CsCl-type TiAu by GGA-PBE => volume 17.5 Å³/atom; vs lab value: volume 17.23 Å³/atom (diffraction)
rock-salt KH by r²SCAN => volume 22.6 Å³/atom; vs lab value: volume 23.15 Å³/atom (diffraction)
ordered CdSe$_{0.5}$Te$_{0.5}$ (space group P$\bar{4}$m2) by GGA-PBE => volume 33.4 Å³/atom
In$_2$AlAsSb$_2$ (space group Pm) by PET-MAD-S 1.6 (machine-learned potential) => volume 30.8 Å³/atom
HgZn$_2$In (space group F$\bar{4}$3m) by PET-OMat-S (machine-learned potential) => volume 22.3 Å³/atom
TiCoNi2Al2 (space group P3m1), +3% biaxial strain in the (0001) plane by WC => volume 12.6 Å³/atom
hcp Ca (space group P6$_3$/mmc) by r²SCAN => volume 43.5 Å³/atom; vs lab value: Ca (Fm-3m): volume 43.93 Å³/atom (298 K, diffraction)
TiSi$_3$C$_4$ (space group R3m) by GFN1-xTB (tight binding) => volume 11.3 Å³/atom
Na$_4$BaN$_2$ (space group I4$_1$/amd), at p = 4 GPa by PET-OMat-S+D3(BJ) (machine-learned potential) => volume 19.5 Å³/atom
BaSrPb2O6 (space group Cmmm) by r²SCAN => volume 15.3 Å³/atom
Pd$_3$CoB$_4$ (space group Pm) by GGA-PBEsol => volume 9.6 Å³/atom
HfCrW (space group Imma) by GGA-PBE => volume 16.6 Å³/atom
CSi$_3$ (space group P3m1) by LDA => volume 14.1 Å³/atom
Hg$_2$GaAlO$_4$ (space group P$\bar{3}$m1) by GGA-PBE => volume 13.2 Å³/atom
PtNi3Si4 (space group Pmc21), +1.5% biaxial strain in the (001) plane by PET-MAD-S 1.6 (machine-learned potential) => volume 12.9 Å³/atom
MgGePBi (space group R3m), +1.6% [1$\bar{1}$00] uniaxial strain by GGA-PBE => volume 26.7 Å³/atom
NaMnO$_2$ (space group P$\bar{1}$) by GGA-PBE => volume 11.2 Å³/atom; vs lab value: NaMnO2 (C2/m): volume 10.70 Å³/atom (diffraction)
Sn$_5$Te$_4$ (space group I4/mmm) by MACE-MPA-0 (machine-learned potential) => volume 33.9 Å³/atom
WMo$_2$ (space group Fmmm) by r²SCAN => volume 15.8 Å³/atom
Y$_3$Si$_6$N$_{11}$ (space group P4bm) by GFN1-xTB (tight binding) => volume 12.9 Å³/atom
Ti$_2$CoNi$_3$Si$_6$ (space group Amm2), +1% [001] uniaxial strain by MACE-MPA-0 (machine-learned potential) (remark: doubtful: it relaxed to a cell whose proportions differ from the given one's by over 8%) => volume 13.7 Å³/atom
CoAs2 (space group Pnnm), +1% uniaxial strain along [100] by PET-OMAD-S (machine-learned potential) => volume 15.1 Å³/atom; vs lab value: unstrained CoAs2 (P21/c): volume 15.42 Å³/atom (diffraction)
Tl$_3$GeF$_7$ (space group P4/mbm), biaxially strained by -0.8% in the (001) plane by GGA-PBEsol => volume 16.9 Å³/atom
rock-salt AlN by MEAM (force field) => volume 8.6 Å³/atom; vs lab value: AlN (P63mc): volume 10.43 Å³/atom (diffraction)